Simulation summary

We ran DFT (PBEsol) on Hf2TaMoGe2 (space group Pmc21) and found that its density of states within about 0.4 eV of the Fermi level is 0.295 states/eV per atom and its energy of mixing from HfMoGe and HfTaGe in the Pnma structure is -42.41 meV/atom.
When Sr2ZnPAs (space group P21/m) is calculated with DFT (PBEsol), the volume is 26.9 Å³/atom.
We ran r²SCAN+rVV10 on Cu3Au-type TiIr3 and found that its density of states within about 0.4 eV of the Fermi level is 0.698 states/eV per atom.
We ran SOGGA on Nb3In (space group P4/mmm) and found that its density of states within about 0.4 eV of the Fermi level is 0.670 states/eV per atom.
When a neutral Ag vacancy in MgAg3Ga3 (space group R-3) (28-atom cell, from the pure elements) is calculated with DFT (PBEsol), the formation energy is 0.50 eV.
We ran hybrid DFT (HSE06) on a neutral Nb-on-Zr antisite defect (Nb_Zr) in ZrNb4VN6 (space group R3) (48-atom cell) and found that its density of states within about 0.4 eV of the Fermi level is 0.238 states/eV per atom.
When Hf5C4N (space group I4/m) is calculated with hybrid DFT (HSE06), the density of states within about 0.2 eV of the Fermi level is 0.117 states/eV per atom.
We ran AM05+U on a neutral vacant O site (Va_O) in cadmium ferrite (space group I41/amd) (28-atom cell) and found that its net spin moment of the cell is 0.000 μB and its largest spin moment on one atom is 4.343 μB.
We ran r²SCAN+SOC on TiSe (space group P-6m2) (remark: doubtful: it includes the strain energy of another functional's geometry) and found that its formation energy is -1.29 eV/atom. As measured, TiSe (phase not stated) has a formation enthalpy of -222 kJ/mol (298.15 K, provisional value, uncertainty 42 kJ/mol, phase homogeneity range uncertain, calorimetry).
We ran DFT (PBEsol) on the (100) face of YRhNiB2C (space group I-4m2) (5.4 Å film) and found that its surface energy is 2.47 J/m2.
When a neutral F vacancy (next to 1 Cr and 1 Ni) in Na2NiCrF7 (space group Imma) (44-atom cell) is calculated with DFT (r2SCAN) (remark: not the ground state), the computed widest gap near the Fermi level is 1.228 eV and the computed gap between filled and empty levels is 1.228 eV.
When a free-standing 2D crystal of FeC6Sn2N6 (space group P-3) (1 layer) is calculated with HSE06+D3, the computed smallest direct gap is 5.152 eV.
We ran BEEF-vdW on Fe incorporated on the Co sublattice (Fe_Co) in LaCoN3 (space group C2/m) (12.5% Fe) and found that its net spin moment of the cell is 0.998 μB and its largest spin moment on one atom is 1.097 μB.
When GaAl7As8 (space group Pmm2) is calculated with hybrid DFT (HSE06), the lattice constant a is 4.014 Å, the lattice constant b is 8.028 Å, the lattice constant c is 11.35 Å, the density is 3.895 g/cm³, the mean distance to the nearest neighbour is 2.457 Å and the mean distance from As to its 4 nearest neighbours is 2.458 Å.
We ran hybrid DFT (HSE06) on NaAg2SbBr6 (space group R3) and found that its computed widest gap near the Fermi level is 3.372 eV and its computed gap between filled and empty levels is 3.372 eV.
When Ge incorporated on the Te sublattice (Ge_Te) in 1T-hafnium ditelluride (1 in 18) is calculated with PET-OMat-S (machine-learned potential) (remark: doubtful: it includes the strain energy of another functional's geometry), the substitution energy is 2.40 eV.
When K2NaRhF6 (space group Fm-3m) is calculated with RS-DDH, the computed widest gap near the Fermi level is 7.489 eV and the computed gap between filled and empty levels is 7.489 eV.
We ran PET-OMat-S (machine-learned potential) on antifluorite potassium hexabromorhenate (remark: not the ground state) and found that its volume is 33.6 Å³/atom. In the lab, K2ReBr6 (Fm-3m) shows a volume of 31.65 Å³/atom (diffraction).
When Cs incorporated on the Ba sublattice (Cs_Ba) (next to 12 Ag and 6 Au) in Ba2Au5Ag5 (space group Pmmm) (1 in 4) is calculated with hybrid DFT (HSE06) (remark: doubtful: it includes the strain energy of another functional's geometry), the substitution energy is 1.83 eV.
When AlSiS3 (space group P-31m) is calculated with Hartree-Fock, the elastic constant C44 is 44.35 GPa, the highest zone-centre vibration of the computed cell is 564.2 cm⁻¹, the Poisson's ratio (Hill average) is 0.237, the longitudinal speed of sound in a polycrystal is 7.816 km/s, the transverse speed of sound in a polycrystal is 4.590 km/s and the elastic Debye temperature is 557.7 K.
When the (100) face of Au3Sn4 (space group C2/m) (7.5 Å film) is calculated with hybrid DFT (HSE06), the density of states within about 0.2 eV of the Fermi level is 0.435 states/eV per atom.
When the (10-10) surface of Sc2Co3Si (space group P63/mmc) (8.6 Å film) is calculated with HISS, the net magnetic moment is 0.62 μB/atom.
We ran HSE06+D3(BJ) on HfTaTi2Se8 (space group Cm) and found that its computed band gap is 0.00 eV.
When a neutral vacant Al site (Va_Al) in Pt3AgCu2Al2 (space group Pmmm) (32-atom cell) is calculated with hybrid DFT (HSE06), the density of states within about 0.4 eV of the Fermi level is 0.204 states/eV per atom.